DFT results

Experimentally, unstrained CaO (phase not stated) has an electron mass of 0.68 m_e (700 to 800 K, polaron, Hall mobility).
Q: What does DFT-PBEsol give for calcia (CaO) ((001) plane strained biaxially by +3.6%, remaining dimensions unchanged)?
A: The electron effective mass is 0.57 m_e.

Q: What does DFT-PBEsol give for the Nb-Ta compound NbTa3 (P4/mmm) (with the lattice vectors of NbMo3)?
A: The ρ0λ within the basal plane is 3.888 10⁻¹⁶ Ω m² and the c-axis resistivity scaling figure of merit (ρ0λ) is 3.825 10⁻¹⁶ Ω m².

In the lab, GaP0.5As0.5 (alloy, F-43m) shows a band gap of 2.05 eV.
Q: What does DFT-PBE give for Ga2PAs (P3m1)?
A: The calculated energy gap is 0.66 eV.

Q: What does PET-OMAD-S (machine-learned potential) give for InScN2 (P-4m2)?
A: The C44 is 55.08 GPa, the Poisson's ratio (Voigt–Reuss–Hill average) is 0.357, the polycrystalline P-wave velocity is 6.076 km/s, the transverse wave speed cT in a polycrystalline solid is 2.866 km/s and the Debye characteristic temperature from elastic data is 390.7 K.

Task: estimate the PBE0@PBE result for rubidium telluride (Rb2Te) (Fm-3m) (with the lattice vectors of Rb2Se).
Answer: calculated minimum direct band gap 4.220 eV

In the lab, ZrB2 (P6/mmm) shows a resistivity of 9.2 μΩ cm (hexagonal).
Q: What does DFT (r2SCAN) give for AlB2-type zirconium diboride (P6/mmm)?
A: The intrinsic resistivity at 300 K is 5.2 μΩ cm.

Task: estimate the DFT (r2SCAN) result for Cu2RhPt (P4mm).
Answer: formation energy per atom -0.02 eV per atom

Q: What does DFT (r2SCAN) give for hcp magnesium metal (P63/mmc) (biaxial ε∥ = +1.5%, (0001) plane)?
A: The ρ0λ within the basal plane is 10.95 10⁻¹⁶ Ω m², the c-axis resistivity scaling figure of merit (ρ0λ) is 10.33 10⁻¹⁶ Ω m² and the mean in-plane stress σ∥ (positive = tensile) is 1.245 GPa.

Q: What does DFT-PBE give for the W-Ta compound W2Ta (P-3m1) (remark: without LO-TO splitting)?
A: The highest Γ-point phonon frequency is 188 cm-1.

Task: estimate the BLYP result for ScAlN2 (scandium aluminum nitride) (C2/m).
Answer: calculated energy gap 1.59 eV

Experimentally, Ta2Ni (I4/mcm) has a volume of 15.55 Å³/atom (diffraction).
Task: estimate the MACE-MPA-0 (machine-learned potential) result for CuAl2-type Ta2Ni.
Answer: volume 15.7 A^3/atom

Task: estimate the DFT-PBEsol result for L10 AuCu (P = 3 GPa).
Answer: C13 178.1 GPa, C33 195.7 GPa, C44 81.86 GPa, Poisson's ratio (Voigt–Reuss–Hill average) 0.399, polycrystalline P-wave velocity 3.948 km/s and transverse wave speed cT in a polycrystalline solid 1.621 km/s

When ZnSe (P63mc) is measured, the band gap is 2.8 eV (wurtzite, 300 K, direct).
Task: estimate the HSE06@PBE result for wurtzite zinc(II) selenide.
Answer: calculated energy gap 2.40 eV

Q: What does PET-MAD-S 1.6 (machine-learned potential) give for ZrWN (P4/nmm) (remark: without LO-TO splitting)?
A: The highest Γ-point phonon frequency is 425 cm-1.

Task: estimate the DFT-PBEsol result for Ni3Sn2Te2 (nickel tin telluride) (R-3m).
Answer: calculated energy gap 0.00 eV

Q: What does DFT-PBEsol give for KNO3 (R3m) (at 4 GPa)?
A: The frequency of the lowest Γ-point optical mode (negative values denote imaginary frequencies) is 144.3 cm-1.

Task: estimate the DFT-PBE result for GaAl2P2As (I-4m2) (remark: doubtful).
Answer: electron effective mass 0.36 m_e

In experiments on TiB2 (P6/mmm), the shear modulus is 241 GPa (ceramic, ultrasonic velocity), the Young's modulus is 540 GPa (ceramic, hot pressed), the C11 is 654.4 GPa (single crystal, 300 K), the C12 is 56.5 GPa (single crystal, 300 K, rectangular parallelepiped resonance) and the C13 is 93 GPa (single crystal, dynamic resonance).
Task: estimate the DFT-PBEsol result for AlB2-type titanium diboride (P6/mmm).
Answer: electronic DOS in a window of about ±0.4 eV centered on the Fermi energy 0.130 states/eV per atom, GH 269.6 GPa, Young's modulus (Voigt–Reuss–Hill average) 604.4 GPa, C11 676.1 GPa, C12 71.76 GPa and C13 110.6 GPa

Task: estimate the GFN1-xTB (tight binding) result for CuAu-type InGaP2.
Answer: excess enthalpy over a mechanical mixture of F-43m InP and F-43m GaP -126.9 meV atom⁻¹

Task: estimate the DFT-PBEsol result for W2Mo (P-3m1).
Answer: ρ0λ within the basal plane 7.371 10⁻¹⁶ Ω m² and c-axis resistivity scaling figure of merit (ρ0λ) 7.084 10⁻¹⁶ Ω m²

Q: What does DFT-PBEsol give for the Ti-W-Al compound Ti3W3Al2 (R32) (remark: doubtful)?
A: The phonon-limited in-plane resistivity ρab at 300 K is 160.3 μΩ cm, the phonon contribution to the c-axis resistivity at 300 K is 171.9 μΩ cm, the electron-phonon coupling parameter is 1.169 and the conduction-electron mean free path at 300 K is 1.026 nm.

Task: estimate the PET-OMat-S (machine-learned potential) result for InTiAlP3 (P3m1).
Answer: C44 16.19 GPa, Poisson's ratio (Voigt–Reuss–Hill average) 0.353, polycrystalline P-wave velocity 5.424 km/s, transverse wave speed cT in a polycrystalline solid 2.587 km/s and Debye characteristic temperature from elastic data 304.8 K

Task: estimate the DFT (r2SCAN) result for NiAs-type SnCu ((0001) plane strained biaxially by +2.4%, remaining dimensions unchanged).
Answer: ρ0λ within the basal plane 8.665 10⁻¹⁶ Ω m², c-axis resistivity scaling figure of merit (ρ0λ) 10.40 10⁻¹⁶ Ω m², energy difference ΔE with respect to the unstrained lattice 13.60 meV atom⁻¹ and mean in-plane stress σ∥ (positive = tensile) 4.654 GPa

Task: estimate the SCAN result for ZrTaC2 (zirconium tantalum carbide) (P4/mmm) (remark: doubtful: it includes the strain energy of another functional's geometry).
Answer: formation energy per atom -0.85 eV per atom

Q: What does EAM (force field) give for Ti2Ag (I4/mmm) (+1.5% biaxial strain in the (001) plane)?
A: The energy difference ΔE with respect to the unstrained lattice is 1.907 meV atom⁻¹ and the mean in-plane stress σ∥ (positive = tensile) is 1.013 GPa.

Q: What does PET-OMAD-S (machine-learned potential) give for ScYN2 (scandium yttrium nitride) (R3m)?
A: The GH is 36.77 GPa, the Young's modulus (Voigt–Reuss–Hill average) is 100.6 GPa, the C11 is 184.0 GPa, the C12 is 99.39 GPa, the C13 is 92.17 GPa and the C33 is 201.7 GPa.

Q: What does DFT (LDA) give for antifluorite Li2S (Fm-3m) (-3% uniaxial strain along [111])?
A: The calculated energy gap is 3.03 eV.

Q: What does DFT (LDA) give for NaP3 (sodium phosphide) (R-3m) (remark: without LO-TO splitting)?
A: The highest Γ-point phonon frequency is 717 cm-1.

As measured, Ca2PI (R-3m) has a volume of 29.75 Å³/atom (diffraction).
Q: What does optB88-vdW give for Ca2PI (R-3m)?
A: The volume is 29.3 A^3/atom.

Measurements on Ba (Im-3m) at ambient pressure find a volume of 63.44 Å³/atom (300 K, diffraction).
Q: What does revTPSS give for bcc barium metal (P = 4.5 GPa)?
A: The volume is 43.4 A^3/atom.

Task: estimate the DFT-PBEsol result for the Ti-Ag-Al compound TiAgAl (I4mm) (remark: without LO-TO splitting).
Answer: highest Γ-point phonon frequency 308 cm-1

Q: What does PET-MAD-S 1.6 (machine-learned potential) give for BaAlSiH (P3m1) (-1.6% strain applied along the [0001] axis)?
A: The volume is 20.9 A^3/atom.